DFT (r2SCAN) run on RuPtAl2 [Fm-3m], 99Ru Mössbauer spectrum finished: isomer shift against Ru metal (Ru) = -0.56 mm/s, quadrupole coupling (Ru) = 0.00 mm/s
r2SCAN+rVV10 run on C14H18Cl2N6O6 [P-1] finished: volume = 9.6 Å³/atom [measured: volume 10.01 Å³/atom (100 K, diffraction)]
DFT (r2SCAN) run on Ni7MgSb2 [I4/mmm] finished: unscreened plasma energy of free electrons = 4.19 eV, lowest plasmon = 16.53 eV, plasmonic quality −ε1/ε2 at 633 nm = 0.68, sunlight absorbed by an opaque piece = 34 %, daylight through a 10 nm film = 27 %, width of hyperbolic range = 0.00 eV
r2SCAN+rVV10 run on NaMgAuTe2 [P2/c] finished: field gradient Vzz (Na) = -0.39 ×10²¹ V/m², field gradient's asymmetry (Na) = 0.77, quadrupole coupling size (Na) = 0.980 MHz, highest NQR line (Na) = 0.537 MHz, field gradient Vzz (Mg) = 1.45 ×10²¹ V/m², field gradient's asymmetry (Mg) = 0.46
DFT (r2SCAN) run on BaAg2Au [R-3m] finished: unscreened plasma energy of free electrons = 4.61 eV, least unscreened plasma energy over polarisations = 3.05 eV, lowest plasmon = 7.04 eV, plasmonic quality −ε1/ε2 at 633 nm = 0.88, sunlight absorbed by an opaque piece = 39 %, daylight through a 10 nm film = 52 %
r2SCAN+U run on FeZnSiO4 [Cmcm] finished: mean Bader charge (Zn) = 1.33 e, mean Bader charge (Fe) = 1.52 e, mean Bader charge (Si) = 3.30 e, mean Bader charge (O) = -1.54 e
DFT (r2SCAN) run on AuYSb2 [P4/nmm] finished: permittivity at 633 nm (ε1) = 3.5, permittivity at 633 nm (ε2) = 25
r2SCAN+rVV10 shifted to the HSE06 gap run on C23H28N2O5 [C2] finished: refractive index at long wavelengths = 1.66, electronic permittivity = 2.77, refractive index at 589 nm = 1.69, birefringence at long wavelengths = 0.127, birefringence at 589 nm = 0.135, Abbe number = 34
DFT (r2SCAN) run on InZn7Y2 [P-4m2] finished: field gradient Vzz (Y) = 4.01 ×10²¹ V/m², field gradient's asymmetry (Y) = 0.20, field gradient Vzz (In) = -5.69 ×10²¹ V/m², field gradient's asymmetry (In) = 0.00, quadrupole coupling size (In) = 106 MHz, highest NQR line (In) = 17.7 MHz
DFT (r2SCAN) run on Zn2Tl3NaF8 [P-3m1] finished: quadrupole coupling size (Zn) = 6.43 MHz, highest NQR line (Zn) = 1.93 MHz
DFT (r2SCAN) run on Pt2NiMg3 [Cmmm] finished: volume = 14.9 Å³/atom
DFT (r2SCAN) run on WDyC2 [Pnma] finished: mean Bader basin volume (Dy) = 13.7 Å³, mean Bader basin volume (W) = 12.9 Å³, mean Bader basin volume (C) = 12.7 Å³